First-principles data

| compound | symmetry | system | experimental value | functional | remark | result |
|---|---|---|---|---|---|---|
| Co$_{2}$Ru$_{4}$Ni$_{6}$Cu$_{3}$ | C2/m | -2.25% strain along [010], no Poisson relaxation | - | HSE06 | doubtful | σ (uniaxial, tension positive) -8.204 GPa |
| Zn$_{2}$Si | Fm-3m | - | - | LDA | - | DOS within ~0.2 eV of E$_{F}$ 0.227 states/eV per atom; Fermi velocity averaged over the Fermi surface 10.33 10⁵ m/s |
| V$_{5}$Ni | P6$_{3}$/mmc | shear strain of +5.4% between the [1-100] and [0001] directions | - | MEAM (force field) | - | energy difference ΔE with respect to the unstrained lattice 1.796 meV atom⁻¹; τ 0.934 GPa |
| V$_{7}$Rh | I4/mmm | - | - | PBEsol | - | DOS within ~0.2 eV of E$_{F}$ 0.845 states/eV per atom |
| Ni$_{3}$HgAlGa | Pmmm | -1% isotropic strain within the (001) plane | - | PBEsol+DMFT | - | largest screened d-shell local moment in the paramagnetic phase 0.065 μB; largest instantaneous d-shell magnetic moment 0.946 μB; effective mass enhancement 1.235 |
| CO$_{2}$ | P4$_{2}$/mnm | - | CO2 (Pa-3): Poisson's ratio 0.26 (80 K) | r2SCAN+D3(BJ) | - | elastic stiffness c33 14.72 GPa; elastic stiffness c44 8.46 GPa; ν (Hill average) 0.282 |
| Ti$_{2}$VPtN | P4/mmm | -1.5% isotropic strain within the (110) plane | - | PBEsol+DMFT | - | largest screened d-shell local moment in the paramagnetic phase 0.612 μB; largest instantaneous d-shell magnetic moment 1.935 μB; effective mass enhancement 1.523 |
| Fe$_{6}$InSb | P4/mmm | +1.2% isotropic strain within the (001) plane | - | PBEsol | - | total magnetic moment per atom 1.67 μB per atom |